DFT results

AgInSTe [R3m], (11-20) surface, 4.0 Å film by DFT-PBEsol → conduction band minimum below the vacuum level 3.35 eV
theta-Al2O3(100) slab, film 17.4 angstroms in thickness by DFT-PBE → conduction band minimum below the vacuum level 2.57 eV; vs observed: Al2O3 (phase not stated): electron affinity 1 eV
cubic RbBr(110) slab [Pm-3m], film 22.4 angstroms in thickness by RPBE → conduction band minimum below the vacuum level 1.18 eV
Ga3PAsSb [P3m1], (11-20) surface, 6.1 Å film by DFT-PBEsol → conduction band minimum below the vacuum level 4.85 eV
rhombohedral CdSnS2 [R3m], freestanding sheet, 3-layer slab by PBEsol+D3(BJ) (remark: doubtful) → conduction band minimum below the vacuum level 5.80 eV
rock-salt CaSe(110) slab [Fm-3m], film 8.3 angstroms in thickness by PBE0@PBE → conduction band minimum below the vacuum level 1.80 eV; vs observed: CaSe (Fm-3m): electron affinity 2.32 eV (temperature dependence of conductivity and thermionic emission)
orthorhombic GeSiO4(010) slab [Cmmm], film 9.2 angstroms in thickness by DFT-PBEsol → conduction band minimum below the vacuum level 5.63 eV
Mo4TeSeS6, freestanding sheet by DFT (LDA) (remark: doubtful) → conduction band minimum below the vacuum level 4.11 eV
orthorhombic Al3P2As(100) slab [Pmn21], film 7.9 angstroms in thickness by r2SCAN+D3(BJ) → conduction band minimum below the vacuum level 4.26 eV
CsI [Fm-3m], (001) surface, 3.8 Å film by DFT (r2SCAN) → conduction band minimum below the vacuum level 0.96 eV; vs observed: CsI (Pm-3m): electron affinity 0.1 eV
BaS, (110) film, about 11 Å thick, with Ca for the outermost Ba by HSE06@PBE → conduction band minimum below the vacuum level 2.67 eV
SnSiGe2 [C2/m], (100) surface, 20.5 Å film, hydrogen-capped by DFT-PBE → conduction band minimum below the vacuum level 4.26 eV
3C-SiC(110) slab, H-passivated thin film, t = 18.6 Å by rSCAN → conduction band minimum below the vacuum level 3.32 eV
GaAl3N4 [Pmn21], (100) surface, 6.3 Å film by PBE0@PBE → conduction band minimum below the vacuum level 2.61 eV
CaCl2 [Fm-3m], (311) surface, 10.0 Å film by DFT (r2SCAN) → conduction band minimum below the vacuum level 2.53 eV
SnSi2Ge3 [I-4m2], (100) surface, 8.1 Å film, hydrogen-capped by RPBE → conduction band minimum below the vacuum level 3.25 eV
monoclinic GeBiSbTe4 [C2/m], freestanding sheet, 2-layer slab by optB86b-vdW → conduction band minimum below the vacuum level 4.33 eV
wurtzite InSb(11-20) slab [P63mc], film 6.9 angstroms in thickness by DFT (LDA) → conduction band minimum below the vacuum level 4.44 eV; vs observed: InSb (F-43m): electron affinity 4.72 eV
Mo3WS4Se4, freestanding sheet by revPBE (remark: doubtful) → conduction band minimum below the vacuum level 4.11 eV
zinc-blende CdTe [F-43m], (110) surface, 6.9 Å film by DFT-PBEsol → conduction band minimum below the vacuum level 3.75 eV; vs observed: CdTe (zinc blende, F-43m): electron affinity 4.3 eV
monoclinic InGa2Al2As5(010) slab [Cm], film 6.2 angstroms in thickness by DFT-PBE → conduction band minimum below the vacuum level 4.73 eV
2H-GaP(11-20) slab, film 3.9 angstroms in thickness by DFT-PBEsol → conduction band minimum below the vacuum level 3.87 eV; vs observed: GaP (F-43m): electron affinity 3.7 eV
monoclinic InGaPAs(010) slab [Cm], film 6.2 angstroms in thickness by DFT-PBE → conduction band minimum below the vacuum level 4.56 eV
rhombohedral CsBrF6(11-20) slab [R-3], film 4.0 angstroms in thickness by PBE+D3 → conduction band minimum below the vacuum level 4.36 eV